First-principles data

Crystal & Space group & Case & Method & Remark & Result & lab value \\
\hline
trigonal CoAuGa$_3$ & P3m1, #156 & - & LDA & - & DOS within ~0.2 eV of E$_F$ 0.257 states/eV per atom & - \\
hexagonal Ag$_2$V$_3$S$_6$Te & P$\bar{6}$2m, #189 & uniaxial strain ε = +1.2% along [1$\bar{1}$00] & r²SCAN & - & DOS within ~0.4 eV of E$_F$ 0.437 states/eV per atom; E$_{strain}$ 0.983 meV atom⁻¹; stress along the uniaxial loading direction (positive for tension) 1.622 GPa & - \\
hexagonal ordered Ge$_{1.5}$Si$_{1.5}$N$_4$ & P$\bar{6}$, #174 & uniaxial strain ε = +3% along [0001] & GGA-PBEsol & - & average electron effective mass 0.36 m_e & - \\
orthorhombic Ti$_2$N$_2$ClBr & Pmm2, #25 & - & MS2 & doubtful & harmonic average of the effective mass of holes over crystal directions 0.354 m_e & - \\
Bi$_4$CrMo & C2 & - & PET-OMat-S (machine-learned potential) & - & formation energy per atom 0.43 eV/atom & - \\
cubic LiMg$_2$Zn & Fm$\bar{3}$m, #225 & - & MACE-MPA-0 (machine-learned potential) & - & longitudinal wave speed c$_L$ in a polycrystal 4.840 km s⁻¹; S-wave velocity of the polycrystalline material 2.896 km s⁻¹; Debye characteristic temperature from elastic data 364.0 K & - \\
InGaAs2 & P3m1 & +0.8% biaxial strain in the (0001) plane & GFN1-xTB (tight binding) & - & E$_{strain}$ 1.033 meV atom⁻¹; average of the two in-plane principal stresses (tension taken as positive) 0.811 GPa & - \\
orthorhombic SrAl$_2$HfO$_6$ & Imm2, #44 & lattice parameters set to BaAl$_2$HfO$_6$ values & GGA-PBEsol & - & computed bandgap energy 4.07 eV & - \\
cubic copper(I) chloride (CuCl) & F$\bar{4}$3m, #216 & lattice parameters set to CuBr values & LDA & - & harmonic average of the effective mass of holes over crystal directions 0.867 m_e; Voigt–Reuss–Hill shear modulus 14.38 GPa; Hill-averaged Young's modulus 37.88 GPa; elastic stiffness c11 44.66 GPa; elastic stiffness c12 29.39 GPa & unstrained CuCl (F-43m): hole mass = 2 m_e (from emission band temperature shift, exciton-electron collision emission), shear modulus = 8.9 GPa, Young's modulus = 24.8 GPa, C12 = 36.3 GPa (single crystal, 300 K); unstrained CuCl (sphalerite, F-43m): C11 = 45.4 GPa \\
tetragonal NbCrN$_2$ & P4/mmm, #123 & uniaxial strain ε = -3% along [100] & PET-OMat-S (machine-learned potential) & - & cell volume per atom 10.0 A^3/atom & - \\
CuGaAl & Fmmm & - & PET-MAD-S 1.6 (machine-learned potential) & without LO-TO splitting & highest phonon wavenumber at q = 0 (without LO–TO splitting) 312 cm-1 & - \\
orthorhombic Nb$_3$VCN$_3$ & Pmm2, #25 & uniaxial strain ε = -2% along [010] & r²SCAN & - & DOS within ~0.2 eV of E$_F$ 0.511 states/eV per atom & - \\